Computed values

At the GGA-PBE level, CoBC (P-6m2) shows a formation energy from the elements of 0.31 eV atom⁻¹.
According to GGA-PBE, VFeO$_{4}$ (Cmcm) (strained +0.75% in shear between [001] and [010]) (remark: not the ground state) has a net magnetization of 0.83 Bohr magnetons per atom.
At the r2SCAN meta-GGA level, ScGa2AlO6 (R3) (remark: doubtful: it includes the strain energy of another functional's geometry) shows a formation energy from the elements of -2.82 eV atom⁻¹.
At the rVV10 level, Ge$_{2}$SbGaTe$_{5}$ (P3m1) (P3m1 ordering, 40% unlike pairs) shows a cell parameter a of 4.255 Å, a c-axis lattice parameter of 17.38 Å, a ρ of 5.938 g/cm3 and a mean nearest-neighbour (NN) spacing of 2.940 Å.
According to PET-OMat-S (machine-learned potential), Sc$_{4}$InN$_{5}$ (R$\bar{3}$m) has an incompressibility of 186 GPa.
At the GGA-PBE level, PdZnO$_{2}$ (Pmna) shows a harmonic mean of the directional hole effective masses of 1.232 mₑ, a polycrystalline shear modulus in the Voigt-Reuss-Hill approximation of 34.21 GPa, a Young's modulus E in the Hill approximation of 94.95 GPa, a ν$_{H}$ of 0.388 and a v$_{L}$ (polycrystal) of 5.266 km/s.
According to GGA-PBEsol, ZrNbBa$_{2}$O$_{6}$ (P4/mmm) (under biaxial strain of -1.5% in the (100) plane) has an average volume per atom of 13.9 Å3/atom.
According to LAK, alpha-PbCsBr$_{3}$ (uniaxial strain ∥ [110]: -1.5%) has an average volume per atom of 42.9 Å3/atom. When unstrained PbCsBr3 (Pm-3m) is measured, the volume is 40.45 Å³/atom (diffraction).
At the LAK level, Cd$_{4}$Pt (P4/nbm) shows a calculated E$_{gap}$ of 0.00 eV.
According to GGA-PBEsol, MoTaN (P3m1) (using the HfMoN cell parameters) has a mean nearest-neighbour (NN) spacing of 2.150 Å and a mean bond length between the Ta site and its 3 nearest neighbours of 2.164 Å.
According to GGA-PBEsol, NiPt$_{2}$Co$_{6}$Fe$_{5}$ (P4mm) has a formation energy from the elements of -0.03 eV atom⁻¹.
According to PET-MAD-S 1.6 (machine-learned potential), Bi$_{2}$O$_{2}$Se (I4/mmm) has an incompressibility of 82 GPa.
At the PET-OMat-S (machine-learned potential) level, Zr$_{2}$HfN$_{3}$ (P2$_{1}$/m) shows an average volume per atom of 12.0 Å3/atom.
At the GLLB-SC level, CdHgBr2I2 (P-4m2) (+1% uniaxial strain along [110], other dimensions held) shows a calculated minimum vertical band gap of 2.234 eV.
According to PET-OMat-S (machine-learned potential), Mo$_{2}$K$_{3}$O$_{7}$Cl (P6$_{3}$/mmc) has an elastic stiffness coefficient c$_{44}$ of 8.30 GPa, a ν$_{H}$ of 0.316, a v$_{L}$ (polycrystal) of 3.574 km/s, an aggregate shear-wave velocity V$_{S}$ of 1.854 km/s and a θ$_{D}$ from elastic constants of 229.9 K.
According to GGA-PBEsol, Cr$_{4}$Na$_{4}$PAs$_{3}$ (Pmm2) (uniaxial strain ∥ [001]: +0.8%) has a net magnetization of 0.74 Bohr magnetons per atom.